At the r2SCAN level, orthorhombic Ti3VN4 (Cmmm, #65) shows a shear modulus of 201 GPa and a Young's modulus of 488 GPa.
According to r2SCAN, double perovskite strontium aluminum tantalate has a bulk modulus of 188 GPa.
According to PBEsol, triclinic K2Nb4O11 (P1, #1) has a density of 4.90 g/cm³ and an energy above competing phases of 21 meV/atom.
When VFe (Pm-3m) is measured, the volume is 12.32 Å³/atom (diffraction). At the r2SCAN level, cubic VFe (Fd-3m, #227) shows a volume of 12 Å³ per atom.
According to r2SCAN, Ti6Co16Si7 (Fm-3m) has a shear modulus of 123 GPa and a Young's modulus of 305 GPa.
At the r2SCAN level, orthorhombic TiW2B4 (Immm, #71) shows a volume of 10 Å³ per atom.
According to PBEsol+DMFT at 600 K with a fixed double counting, orthorhombic Ca2CuCoN2 (Pmmm, #47) (double counting: fixed, bands: pbesol, kelvin: 600) has a magnetic ions' share of the states at the poorer edge of the gap by DMFT, taken as 0 if there is no gap or a wide band sets it of 0.00 %.
Experimentally, CuCr2O4 (phase not stated) has a density of 5.4 g/cm³ (tetragonal crystals). At the r2SCAN+U level, CuCr2O4 (Pnma) shows a density of 5.48 g/cm³ and an energy above competing phases of 13 meV/atom.
According to r2SCAN, orthorhombic TaW2N5 (Pbca, #61) has a density of 12.16 g/cm³, an energy above competing phases of 23 meV/atom and a cohesive energy of 6.73 eV/atom.
According to r2SCAN+U, YPtGaO5 (Pbam) has a volume of 12 Å³ per atom.
At the HSE06 level, Bi5Fe7O18 (C2) shows a theoretical band gap of 2.7 eV.
According to r2SCAN+rVV10, monoclinic Zn2Sn2As3P (Cc, #9) has a theoretical band gap of 0.4 eV.
At the r2SCAN level, tetragonal Ti2Zn3Sn (I4/mmm, #139) shows a density of 7.04 g/cm³, an energy above competing phases of 25 meV/atom, a cohesive energy of 3.11 eV/atom and a states at Fermi level of 0.48 per eV per atom.
According to r2SCAN, Bi2UO6 (Immm) has a magnetic moment of 0.0 μB per atom.
At the r2SCAN+rVV10 level, tetragonal Sr2InO3I (P4/nmm, #129) shows a volume of 20 Å³ per atom.
At the r2SCAN level, ZnGa2O2 (P-1) shows a magnetic moment of 0.0 μB per atom.
At the spin-polarised G0W0 from HSE06 level, CuMn(CO3)2 (P21/c) shows a margin from the conduction edge up to the lowest empty d level by G0W0 from HSE06 of 0.00 eV.
According to r2SCAN+rVV10, monoclinic VSb3S6 (P21/m, #11) has a volume of 24 Å³ per atom.
According to r2SCAN, orthorhombic ScRu3Ge (Pnma, #62) has a density of 9.25 g/cm³, an energy above competing phases of 54 meV/atom, a cohesive energy of 5.81 eV/atom and a states at Fermi level of 0.63 per eV per atom.
According to r2SCAN, PmUSn3 (Cmmm) (remark: 4f moments left out) has a largest atomic moment of 2.78 μB, a magnetisation of 0.00 T and a size of the spin polarisation at Fermi level of 0.00 %.
According to r2SCAN+U, orthorhombic iron dioxide (Ima2, #46) (remark: the magnetic order is undecided) has a largest atomic moment of 3.12 μB and a magnetisation of 0.00 T.
At the HSE06 level, monoclinic Li4Be3O5 (C2, #5) shows a theoretical band gap of 7.7 eV.
According to r2SCAN, orthorhombic MgHfMn2 (Pmc21, #26) has a density of 7.38 g/cm³, an energy above competing phases of 70 meV/atom, a cohesive energy of 3.71 eV/atom and a states at Fermi level of 0.69 per eV per atom.
According to r2SCAN, hexagonal CoRhPd2 (P-6m2, #187) has a magnetic moment of 1.0 μB per atom.
According to r2SCAN+rVV10, tetragonal AgCuI2(001) (I-42d, #122) has a surface energy of 0.3 J/m².
According to r2SCAN, tetragonal Ba2Nb2O5 (P4/nmm, #129) has a formation energy of -2.9 eV per atom.
At the r2SCAN+rVV10 level, ZnAl2TaS6 (Cm) shows a magnetic moment of 0.0 μB per atom.
At the r2SCAN level, orthorhombic Y3Fe2Si3 (Cmcm, #63) shows a shear modulus of 68.4 GPa and a Young's modulus of 165 GPa.
According to r2SCAN+rVV10, tetragonal SrAgCuSiSe4(101) (I-4, #82) (remark: perhaps lowered by a distortion) has a surface energy of 0.6 J/m².
According to r2SCAN+rVV10, monoclinic Sn5Te4 (C2, #5) has a volume of 32 Å³ per atom.
According to r2SCAN, the (111) surface of Pb2HgF6 (Cmce) has a surface energy of 0.3 J/m².
At the HSE06 level, tetragonal SrCa2Fe2O5Cl2 (I4/mmm, #139) shows a theoretical band gap of 3.7 eV.